DFT results

Task: estimate the optB88-vdW result for LaAl2NbO7 (space group Cmcm, orthorhombic) (remark: doubtful: it includes the strain energy of another functional's geometry).
Answer: formation enthalpy -3.21 eV/atom

Task: estimate the MACE-MPA-0 (machine-learned potential) result for SnIn (space group Fd-3m, cubic).
Answer: formation enthalpy 0.02 eV/atom

Task: estimate the DFT (PBE) result for CdZnSn2O6 (space group R3) (remark: doubtful: it includes the strain energy of another functional's geometry).
Answer: formation enthalpy -1.29 eV/atom

Q: What does DFT (PBE) give for AlNO4 (space group I-4, tetragonal) (remark: doubtful: it includes the strain energy of another functional's geometry)?
A: The formation enthalpy is -0.97 eV/atom.

Task: estimate the DFT-LDA result for Mn2Co4GeSb (space group R-3m).
Answer: formation enthalpy -0.09 eV/atom

Task: estimate the PBE+U result for EuInO2Cl (space group Cmcm, orthorhombic).
Answer: formation enthalpy -2.33 eV/atom

Q: What does DFT (PBEsol) give for BaSrTi2O6 (BST50) (space group Cm, monoclinic)?
A: The formation enthalpy is -3.25 eV/atom.

Task: estimate the r²SCAN+rVV10 result for TaV2RuCN3 (space group P3m1, trigonal) (remark: doubtful: it includes the strain energy of another functional's geometry).
Answer: formation enthalpy -0.63 eV/atom

Q: What does DFT (PBE) give for Hf2ZrC3 (space group P2/m, monoclinic)?
A: The formation enthalpy is -1.01 eV/atom.

Q: What does r2SCAN meta-GGA give for B2 RuAl (space group Pm-3m)?
A: The formation enthalpy is -0.73 eV/atom.
In the lab, RuAl (Pm-3m) shows a formation enthalpy of -124 kJ/mol, or -0.643 eV per atom (give or take 0.017, by direct synthesis calorimetry).

Q: What does DFT (PBE) give for rutile hafnium oxide (space group P4_2/mnm, tetragonal) (remark: doubtful: it includes the strain energy of another functional's geometry)?
A: The formation enthalpy is -3.45 eV/atom.
In experiments on HfO2 (phase not stated), the formation enthalpy is -1145 kJ/mol (298 K).

Q: What does PET-OMAD-S (machine-learned potential) give for HfPtSi (space group Pnma, orthorhombic)?
A: The formation enthalpy is -1.17 eV/atom.

Q: What does MACE-MPA-0 (machine-learned potential) give for C3Si2 (space group R3m, rhombohedral)?
A: The formation enthalpy is 0.22 eV/atom.

Q: What does PBE+U give for ScCoNiO4 (space group Pmc2_1, orthorhombic)?
A: The formation enthalpy is -2.10 eV/atom.

Task: estimate the MACE-MPA-0 (machine-learned potential) result for YLuSi2O7 (space group C2, monoclinic).
Answer: formation enthalpy -3.43 eV/atom

Q: What does DFT (PBE) give for SiC (silicon carbide) (space group P-6m2, hexagonal) (remark: doubtful: it includes the strain energy of another functional's geometry)?
A: The formation enthalpy is 1.03 eV/atom.
Experimentally, SiC (3C, F-43m) has a formation enthalpy of -62.7 kJ/mol (298 K).

Task: estimate the WC result for Co2CuAl (space group P-6m2, hexagonal).
Answer: formation enthalpy 0.02 eV/atom

Q: What does r2SCAN meta-GGA give for Ga2PSb (space group R3m)?
A: The formation enthalpy is -0.28 eV/atom.

Q: What does DFT (PBE) give for NaNi3C (space group P6/mmm, hexagonal)?
A: The formation enthalpy is 0.14 eV/atom.

Q: What does DFT (PBE) give for Ta2Mo4Co7 (space group R3m) (remark: doubtful: it includes the strain energy of another functional's geometry)?
A: The formation enthalpy is -0.11 eV/atom.

Task: estimate the optB88-vdW result for Ti3Ir3Ge2Si (space group P3, trigonal).
Answer: formation enthalpy -0.75 eV/atom

Q: What does DFT (PBE) give for Ga3AlB2N6 (space group Cm) (remark: doubtful: it includes the strain energy of another functional's geometry)?
A: The formation enthalpy is -0.47 eV/atom.

Q: What does MS2 give for Hf2N2O (space group P2/c, monoclinic) (remark: doubtful: it includes the strain energy of another functional's geometry)?
A: The formation enthalpy is -2.26 eV/atom.

Q: What does PET-OMAD-S (machine-learned potential) give for ordered HgTe0.5S0.5 (space group P4/mmm, tetragonal)?
A: The formation enthalpy is 0.00 eV/atom.